formula & space group & case & method & remark & result & expt. \\
\hline
tetragonal Tl$_2$NiMnBr$_6$ & P4/mbm, No. 127 & - & r2SCAN+U+rVV10 & - & largest atom-resolved magnetic moment 4.49 μ_B; saturation magnetic polarisation J$_s$ 0.00 T; E(lowest non-FM order) − E(FM) -92.7 meV per magnetic atom & - \\
orthorhombic SrInGaO$_4$ & Pnma, No. 62 & compare: mixture & PBEsol & - & band gap calculated with the PBEsol functional 2.34 eV & - \\
cubic Mn$_4$Ni$_9$Ge$_3$ & Pm-3m, No. 221 & - & r2SCAN+rVV10 & - & net magnetization 1.16 μB/atom & - \\
CsRb2P & Fm-3m & - & HSE06 & - & theoretical direct band gap 1.95 eV & - \\
monoclinic Ba$_3$ZnMn$_2$O$_6$ & C2, No. 5 & - & HSE06 & - & net magnetization 0.00 μB/atom & - \\
tetragonal YV$_4$Fe$_8$ & I4/mmm, No. 139 & - & PBE & - & volume 13.0 A^3/atom & - \\
orthorhombic LiMn$_6$ZnC$_2$ & Imm2, No. 44 & - & r2SCAN & - & volumetric mass density 5.51 g/cm3; energy of cohesion 3.82 eV atom⁻¹; density of states at the Fermi energy 0.531 per eV per atom & - \\
rhombohedral ordered OsGe$_{0.25}$Si$_{0.75}$ & R3, No. 146 & - & r2SCAN+rVV10 & - & net magnetization 0.00 μB/atom & - \\
NiNbSe3 & P21/m & - & r2SCAN+rVV10 & - & volumetric mass density 6.21 g/cm3; decomposition energy ΔE$_d$ (compound minus competing phases) 48 meV per atom; energy of cohesion 4.68 eV atom⁻¹; density of states at the Fermi energy 0.63 per eV per atom & - \\
trigonal Mg$_2$PdF$_6$ & P-31m, No. 162 & - & r2SCAN+rVV10 & - & volumetric mass density 4.06 g/cm3; decomposition energy ΔE$_d$ (compound minus competing phases) 144 meV per atom; energy of cohesion 4.40 eV atom⁻¹ & - \\
tetragonal BaPd$_2$Zn$_2$ & I4/mmm, No. 139 & - & r2SCAN & - & net magnetization 0.00 μB/atom & - \\
trigonal lithium gallium diselenide & P3$_1$21, No. 152 & - & HSE06 & - & theoretical electronic band gap 2.84 eV & LiGaSe2 (Pna21): band gap = 3.65 eV (single crystal, 298 K) \\
Li3RhCd3Ge & Pmm2 & - & r2SCAN & - & volume 16.5 A^3/atom & - \\
Ni2ZnB & P21/m & - & r2SCAN & - & shear modulus μ 81 GPa; Young's modulus E 212 GPa & - \\
triclinic SrCrSi$_2$O$_6$ & P-1, No. 2 & - & r2SCAN+rVV10 & - & volume 13.3 A^3/atom & - \\
monoclinic KRe$_3$O$_2$N$_4$ & Cm, No. 8 & - & HSE06 & - & theoretical electronic band gap 1.13 eV & - \\
hexagonal BaInSn & P6$_3$/mmc, No. 194 & - & r2SCAN & - & volume 35.0 A^3/atom & - \\
orthorhombic lanthanum aluminum germanide & Cmcm, No. 63 & - & r2SCAN & - & theoretical electronic band gap 0.00 eV & LaAlGe (I41md): band gap = 0 eV (a metal, no gap) \\
TiNi4As2 & P42/mnm & - & r2SCAN & - & volumetric mass density 8.12 g/cm3; decomposition energy ΔE$_d$ (compound minus competing phases) 35 meV per atom; energy of cohesion 4.58 eV atom⁻¹; density of states at the Fermi energy 0.70 per eV per atom & - \\
orthorhombic TaCoSi & Cmcm, No. 63 & no spin & r2SCAN & - & volume 12.7 A^3/atom & - \\
monoclinic LiVF$_3$ & P2$_1$/c, No. 14 & - & r2SCAN+rVV10 & - & largest atom-resolved magnetic moment 2.21 μ_B; saturation magnetic polarisation J$_s$ 0.00 T; E(lowest non-FM order) − E(FM) -59 meV per magnetic atom & - \\
cubic LiTiMnH$_6$ & F-43m, No. 216 & - & r2SCAN & - & volumetric mass density 3.43 g/cm3; decomposition energy ΔE$_d$ (compound minus competing phases) -9 meV per atom; energy of cohesion 2.93 eV atom⁻¹ & - \\
orthorhombic cesium strontium chloride & Imma, No. 74 & - & PBE & - & volumetric mass density 2.96 g/cm3; decomposition energy ΔE$_d$ (compound minus competing phases) -15 meV per atom; energy of cohesion 3.68 eV atom⁻¹ & - \\
Ba2GeMoO6 & Fm-3m & - & r2SCAN+U & - & volume 12.8 A^3/atom & - \\
RbFe2Te3 & Cmcm & transition: Néel & r2SCAN+rVV10 fit to orders, mean field & - & Néel temperature in the mean-field approximation from a fit to the energies of magnetic configurations 1661 K & - \\
trigonal Li$_3$TbBi$_2$ & P-3m1, No. 164 & - & r2SCAN & 4f moments left out & net magnetization 0.00 μB/atom & - \\
tetragonal LiFeI$_4$ & P-42c, No. 112 & - & r2SCAN+U & - & largest atom-resolved magnetic moment 3.85 μ_B; saturation magnetic polarisation J$_s$ 0.00 T; E(lowest non-FM order) − E(FM) -8 meV per magnetic atom & - \\
Rb2AgVSe4 & Fddd & no spin & r2SCAN+rVV10 & - & volumetric mass density 4.45 g/cm3; energy of cohesion 3.58 eV atom⁻¹ & - \\
tetragonal Sr$_3$TiO$_5$ & P4/mmm, No. 123 & - & the RPA on formation and cohesion (on PBEsol's orbitals) & from hcp Ti & compound formation energy from RPA total energies -3.20 eV atom⁻¹ & - \\
monoclinic distrontium silicate & C2/m, No. 12 & - & PBE & - & theoretical electronic band gap 4.09 eV & - \\
ferruccite (sodium borofluoride) & Cmcm, No. 63 & - & r2SCAN & - & formation energy per atom -3.18 eV atom⁻¹ & formation enthalpy = -1845 kJ/mol (298 K, Kubaschewski's thermochemical tables) \\
tetragonal Sr$_2$HfReO$_6$ & I4/m, No. 87 & - & r2SCAN & - & volumetric mass density 8.04 g/cm3; energy of cohesion 6.43 eV atom⁻¹ & - \\